[PBEsol] Mn-Fe-Co compound Mn₂Fe₉Co in P-6m2 (remark: not the ground state): DOS within ~0.4 eV of E_F = 1.292 states/eV per atom, near-E_F spin polarization = 3.66 %, isotropic shear modulus μ (Hill approximation) = 185.3 GPa, Hill Young's modulus E_H = 458.4 GPa, elastic constant C11 = 545.5 GPa, elastic constant C12 = 184.6 GPa
[r²SCAN] Hf3N in P6322: elastic constant C33 = 317.6 GPa, elastic constant C44 = 87.46 GPa, Poisson's ratio (Voigt–Reuss–Hill average) = 0.278, longitudinal wave speed c_L in a polycrystal = 4.639 km s⁻¹, shear sound speed (polycrystalline) = 2.574 km s⁻¹, elastic Debye temperature θ_D = 330.4 K
[r²SCAN] Hf2S in P63/mmc, (11-20) surface, 5.0 Å film: workfunction = 3.5 eV
[PET-OMat-S (machine-learned potential)] Y-Zr-Rh compound Y₂ZrRh₃ in P-3m1: lowest zone-center optical phonon frequency (negative if imaginary) = 79.52 cm^-1
[vdW-DF-cx] Rh-In compound Rh₃In₄ in R-3m, (0001) slab, film 7.2 angstroms in thickness: calculated band gap E_g = 0.0 eV
[HSE06] In2GaNSb2 in P3m1, (11-20) surface, 10.3 Å film: calculated band gap E_g = 0.2 eV
[MS-PBEl] Ga₃PAsSb in Pmn2₁, Sn-on-Ga substitution (Sn_Ga) (next to 1 As, 2 P and 1 Sb), substitution level 1/12: calculated energy gap between occupied and unoccupied states = 0.000 eV
[TM] NdTlS₂ (neodymium thallium sulfide) in R-3m: net magnetization = 0.8 μ_B/atom
[HSE06] TaNi2Au in Fmmm: atomic volume = 14 Å3/atom
[BEEF-vdW] Sc-Nb-Rh compound ScNb₂Rh₉ in P4/mmm, neutral Nb on the Rh site (Nb_Rh) (site 4 of 4), 48-atom supercell, elemental reference states (remark: doubtful: it includes the strain energy of another functional's geometry): formation enthalpy = 0.7 eV
[SOGGA] V-Cr-Fe compound VCrFe₂ in F-43m: DOS within ~0.2 eV of E_F = 1.178 states/eV per atom, near-E_F spin polarization = 43.63 %, maximum local spin moment = 1.820 μ_B
[GLLB-SC] cadmium selenide in P4₂/mnm, (001) slab, film 10.8 angstroms in thickness: calculated band gap E_g = 2.4 eV; vs experiment: bulk CdSe (phase not stated): band gap 1.74 eV (bulk, direct)
[RS-DDH] Rb₂Pt₃S₄ (rubidium platinum sulfide) in Fmmm, neutral Pt vacancy (V_Pt) (site 2 of 2), 36 atoms/cell: calculated maximum bandgap in the neighbourhood of the Fermi energy = 1.615 eV
[r²SCAN] Mo-Rh-Co compound MoRh₂Co in Amm2: net magnetization = 0.3 μ_B/atom
[PBEsol] TaRhP in Pnma: atomic volume = 14 Å3/atom
[optB88-vdW] m-lanthanum vanadate, Lu-on-vanadium substitution (Lu_V), substitution level 1/4 (remark: doubtful): calculated maximum bandgap in the neighbourhood of the Fermi energy = 2.340 eV; vs experiment: LaVO4 (P21/c): optical gap 3.4 eV (roughly, from a Tauc plot that assumes an indirect gap, at room temperature, by diffuse reflectance, on a polycrystal)
[PBEsol] TiV3O6 in R3m, neutral Ti-on-V antisite (site 3 of 3), 30-atom cell: DOS within ~0.4 eV of E_F = 0.401 states/eV per atom, near-E_F spin polarization = 10.83 %, total magnetic moment per cell = 1.286 μ_B, maximum local spin moment = 0.348 μ_B
[PBEsol] AgBiF5 in C2/c, Cu substituting for Ag, 1 in 4: unit-cell parameter a = 9.151 Å, unit-cell parameter b = 7.560 Å, length of lattice vector c = 7.488 Å, average of the 4 shortest interatomic distances from the doping site = 1.874 Å, volumetric strain based on volume per atom = -2.586 %
[HSE06] BeCN₂ in I-42d, (110) slab, film 13.6 angstroms in thickness: mean nearest-neighbour (NN) spacing = 1.330 Å, slab thickness d between the centres of the outermost atoms = 12.08 Å, shortest nearest-neighbor distance = 1.175 Å
[PET-OMAD-S (machine-learned potential)] Ca-Y-Zn compound Ca₂YZn₃ in P4/mmm: isotropic shear modulus μ (Hill approximation) = 27.49 GPa, Hill Young's modulus E_H = 68.22 GPa, elastic constant C11 = 68.06 GPa, elastic constant C12 = 31.99 GPa, elastic constant C13 = 30.99 GPa, elastic constant C33 = 70.46 GPa
[HSE06] Nb3Al2 in P4/mbm: DOS within ~0.2 eV of E_F = 0.295 states/eV per atom
[r²SCAN] LMP in Cmcm (remark: not the ground state): unit-cell parameter a = 5.578 Å, unit-cell parameter b = 8.359 Å, length of lattice vector c = 6.241 Å
[MGGAC] BaPbOsO6 in P312, neutral O interstitial, 27-atom cell: calculated maximum bandgap in the neighbourhood of the Fermi energy = 0.630 eV, calculated energy gap between occupied and unoccupied states = 0.630 eV
[AM05] TaW₂MoN₄ (tantalum tungsten molybdenum nitride) in P-6m2, (11-20) slab, film 7.1 angstroms in thickness: DOS within ~0.2 eV of E_F = 0.539 states/eV per atom
[MACE-MPA-0+D3(BJ) (machine-learned potential)] In₂Ga₂Se₃Te in Cm, neutral Te vacancy (V_Te), 48-atom supercell, elemental reference states: formation enthalpy = 1.9 eV
[r²SCAN] Zr2IrZn in P21/m, (001) surface, 12.2 Å film: surface energy per unit area = 2.1 J/m2
[PBEsol] HfTiV2Ge2 in I4mm, Nb substituting for V, 1 in 10: energy of substitution = 0.0 eV
[r²SCAN] alpha-magnesium silver antimonide, Te-on-Sb substitution (Te_Sb), substitution level 1/8: energy of substitution = 0.1 eV
[r²SCAN] Pd-Cu compound Pd₃Cu in Pm-3m: DOS within ~0.4 eV of E_F = 0.889 states/eV per atom
[r²SCAN] Hg₂Zn₅S₆Te in R3m, F-on-S substitution (F_S) (site 2 of 6), substitution level 1/18: unit-cell parameter a = 3.962 Å, length of lattice vector c = 70.24 Å, volumetric strain based on volume per atom = 0.866 %
[PBEsol] Y₂Pd₆Sb₃ (yttrium palladium antimonide) in P-62m, (10-10) slab, film 6.6 angstroms in thickness: workfunction = 4.1 eV
[PBEsol] La₃Sb₂S in P-3m1, (10-10) slab, film 15.3 angstroms in thickness: surface energy per unit area = 1.3 J/m2